crystal  space group  case  functional  remark  result  experiment
CrGaS2Br2  #25  -  LDA  -  computed band gap 0.21 eV  -
W2GeSi3(010)  #38  film 11.5 angstroms in thickness  PBE  -  density of states within about 0.2 eV of the Fermi level 0.564 states/eV per atom  -
L10 NiFe  -  -  PBEsol  -  lattice constant a 2.471 Å; lattice constant c 3.527 Å  a = 2.533, c = 3.582 Å (tetrataenite, tetraauricupride type, primitive tetragonal cell, Z=1)
alpha-beryllium dichloride  -  neutral missing Be atom (v_Be), periodic cell with 30 atoms  PBEsol+D3(BJ)  -  net spin moment of the cell 2 μB; largest spin moment on one atom 0.226 μB  -
TiO2  C2  Al substituting for Ti (site 4 of 4), 12.5% Al  PBEsol  -  net spin moment of the cell 1 μB; largest spin moment on one atom 0.492 μB  -
Si3CGe2  #156  -  PET-MAD-S 1.6 (machine-learned potential)  -  volume 17.4 Å³ per atom  -
orthorhombic TiNiSi  Pnma  (001) surface, 10.5 Å film  LDA  -  density of states within about 0.2 eV of the Fermi level 0.823 states/eV per atom  -
BiAsSb2Se3Te3  #6  -  PET-OMat-S (machine-learned potential)  doubtful: it includes the strain energy of another functional's geometry  energy of mixing from Bi2Sb2Se3Te3 and As2Sb2Se3Te3 in the Cm structure 0.691 meV/atom  -
WMoS2Se2  #8  sheet, 1 layer thick  vdW-DF  -  electron affinity 4.04 eV  -
EuPd2Si2(100)  #139  film 4.2 angstroms in thickness  PBE  -  largest spin moment on one atom 6.755 μB  -
ZnNi3O4  #221  -  LDA (VWN)  not the ground state  net moment 0.00 μB per atom  -
ZrGa2(010)  #65  film 6.5 angstroms in thickness  PBE  -  surface energy 1.17 J/m²  -
TiWN2(11-20)  #187  film 7.1 angstroms in thickness  PBE  -  work function 4.25 eV  -
CrSi  P213  (001) surface, 4.5 Å film  r2SCAN  doubtful  density of states within about 0.2 eV of the Fermi level 0.474 states/eV per atom  -
GaAl3N4  #215  neutral missing N atom (v_N), periodic cell with 32 atoms  PBEsol+D3(BJ)  -  net spin moment of the cell 0.997 μB; largest spin moment on one atom 0.118 μB  -
LaNiSi2  #63  -  PBE  -  volume 18.1 Å³ per atom  -
TiP-type zirconium monoarsenide  #194  P-on-As substitution (P_As) (site 1 of 2), 1/16 substitution  PBEsol  -  density of states within about 0.4 eV of the Fermi level 0.323 states/eV per atom  -
Cu2O  Pn-3m  -  PBEsol  -  lattice constant a 4.232 Å; density 6.269 g/cm³; mean distance to the nearest neighbour 1.833 Å; shortest distance between two atoms 1.833 Å  a = 4.27 Å (cuprite), density = 6 g/cm³ (cubic)
SiGe3N4O2  #1  -  r2SCAN  doubtful  hole mass (harmonic mean over directions) 2.761 m_e  -
W4S3Se2Te3  Pm  -  vdW-DF-C09  -  energy of formation -0.43 eV per atom  -
Bi4SeTe5  #6  sheet, 2L  PBE+D3(BJ)  -  mean distance to the nearest neighbour 3.032 Å; height between the outermost atoms 17.69 Å; mean spacing of the layers 10.08 Å  -
GeIn2Te4  #166  -  rev-vdW-DF2  -  volume 30.1 Å³ per atom  -
fluorite-type cobalt disilicide(111)  -  film 12.3 angstroms in thickness  revPBE  -  computed band gap 0.00 eV  -
bismuth tellurium chloride  #186  Se-on-Cl substitution (Se_Cl), 1/8 substitution  PBE0  -  computed widest gap near the Fermi level 1.280 eV; computed gap between filled and empty levels 0.738 eV; net spin moment of the cell 0.998 μB; largest spin moment on one atom 0.240 μB  BiTeCl (P63mc): band gap = 0.77 eV (an absorption edge that doping may raise slightly, at 5 K, by infrared transmission, on thin flakes)